Calculated properties

Ga3B2Sb5 [R3m] by vdW-DF2 → formation energy 0.22 eV/atom
tetragonal Ti2PdZn [#123] by MACE-MPA-0 (machine-learned potential) → elastic constant C11 123.4 GPa, elastic constant C12 132.5 GPa, elastic constant C13 109.2 GPa, elastic constant C33 159.2 GPa, elastic constant C44 60.11 GPa
elpasolite caesium lithium yttrium chloride [#225] by HSE06@PBE → calculated band gap 6.54 eV [experiment: band gap = 7.5 eV (estimate from optical spectroscopy)]
trigonal Ni3In5Al [#156] by MACE-MPA-0 (machine-learned potential) → shear modulus (Hill average) 33.41 GPa, Young's modulus (Hill average) 87.06 GPa, elastic constant C11 117.4 GPa, elastic constant C12 51.51 GPa, elastic constant C13 52.06 GPa, elastic constant C33 116.7 GPa
chalcopyrite cadmium germanium diarsenide by PET-OMAD-S (machine-learned potential) → volume 25.0 Å³/atom
cubic HfRuCoNi [#216], on the lattice of TiRuCoNi by LDA (VWN) → magnetic moment 0.61 μB/atom
SrCaTi2O6 [I-42m], -1.5% biaxial strain in the (001) plane by PET-OMat-S (machine-learned potential) → energy relative to the unstrained cell 4.977 meV/atom, mean in-plane stress, positive in tension -4.546 GPa
rock-salt scandium(III) nitride, +1.6% biaxial strain in the (001) plane by PBEsol → lowest optical phonon at the zone centre (negative if imaginary) 250.1 cm⁻¹
trigonal Pb2In2Se5 [#164], on the lattice of Pb2Bi2Se5 by HSE06 → calculated band gap 0.83 eV
AlB2-type hafnium diboride [#191], +1.6% uniaxial strain along [0001], other dimensions held by PBEsol (remark: without LO-TO splitting) → highest zone-center phonon 826 cm-1
tetragonal BePbS2 [#123] by PET-OMat-S (machine-learned potential) → volume 21.1 Å³/atom
monoclinic Sn2GeSiO8 [#6], -1.5% biaxial strain in the (001) plane by rigid-ion Morse (force field) → volume 10.2 Å³/atom